Computed values

With G₀W₀@r2SCAN, before the exciton, we obtain for scheelite-type WSrO4 a calculated band gap by G0W0, before the exciton of 7.08 eV.

With DFT (r2SCAN), we obtain for Rb3OCl (space group Pnma) a bulk modulus of 17 GPa.

With hybrid DFT (HSE06), we obtain for Cr8O21 (space group P-1) a net moment of 0.00 μB/atom.

With diffusion Monte Carlo on cohesion (with LDA's fixed nodes, against r2SCAN+rVV10), we obtain for ordered MgSe0.2S0.8 (space group I4/mmm) a correction by diffusion Monte Carlo to the cohesive energy of -0.19 eV per atom.

With DFT (r2SCAN), we obtain for MgPd4H4 (space group I4/m) a net moment of 0.00 μB/atom.

Calculations on Y2CaSe4 (space group P2/m) with DFT (r2SCAN) yield a net moment of 0.00 μB/atom.

Calculations on a V5Si3N(11-22) slab (space group P63/mcm) with DFT (r2SCAN) yield a surface energy of 2.26 J/m2.

With DFT (r2SCAN), we obtain for Ru7W (space group P-6m2) a density of 13.43 g/cm³, an energy above competing phases of -5 meV/atom, a cohesive energy of 6.54 eV/atom and a states at Fermi level of 0.76 per eV per atom.

With DFT (r2SCAN), we obtain for CaZrGeO5 (space group P-1) a calculated band gap of 4.47 eV.

Calculations on beta-SbO2 (space group C2/c) with DFT (r2SCAN) yield a density of 6.61 g/cm³, an energy above competing phases of -85 meV/atom and a cohesive energy of 4.24 eV/atom. Measurements on SbO2 (cervantite, Pna21) find a density of 6.64 g/cm³ (synthetic). Measurements on SbO2 (phase not stated) find a cohesive energy of 4.1853 eV per atom (0 K).

Calculations on Sr3SiS4 (space group Pmmm) with DFT (r2SCAN) yield an energy of formation of -1.71 eV/atom.

Calculations on hexagonal TaB2 with DFT-PBEsol yield a volume of 9.0 Å³/atom. Experimentally, it has a volume of 8.98 Å³/atom (diffraction).